Computed values

Si3Ge2Sn (space group P3m1), +0.5% equibiaxial strain in (0001)
functional: B3LYP
calculated bandgap: 1.35 eV

Hg2BaCTe (space group P3m1)
functional: HSEsol
calculated bandgap: 0.00 eV

InScO3 (space group R3c)
functional: HSE03
calculated bandgap: 3.97 eV

NiPt (space group P-3m1)
functional: LAK
calculated bandgap: 0.00 eV
experiment: Pt0.5Ni0.5 (alloy, disordered fcc, Fm-3m): band gap 0 eV (a metal, no gap)

sodium chromite (NaCrO2) (space group C2/m)
functional: PW91
calculated bandgap: 1.84 eV

Ni2RhFe (space group Pmm2)
functional: PBE
calculated bandgap: 0.00 eV

HfTi5N6 (space group C2/m), -1.6% uniaxial strain along [100]
functional: AM05
calculated bandgap: 0.00 eV

ScBN2 (space group Cm), +0.8% equibiaxial strain in (100)
functional: PBEsol
calculated bandgap: 0.30 eV

SnMgSi2O7 (space group C2), cell parameters taken from CdSnSi2O7
functional: LDA
calculated bandgap: 2.46 eV

HfZrO4 (space group Pmmn)
functional: GLLB-SC
calculated bandgap: 7.35 eV

KYS2 (space group R-3m)
functional: PBEsol
calculated bandgap: 2.17 eV
experiment: KYS2 (R-3m): optical gap 4.01 eV (at room temperature, from photoluminescence excitation spectra, on an Eu-doped single crystal)

ZnPb3S4 (space group R-3m), under an applied pressure of 6 GPa
functional: r²SCAN+SOC
calculated bandgap: 0.00 eV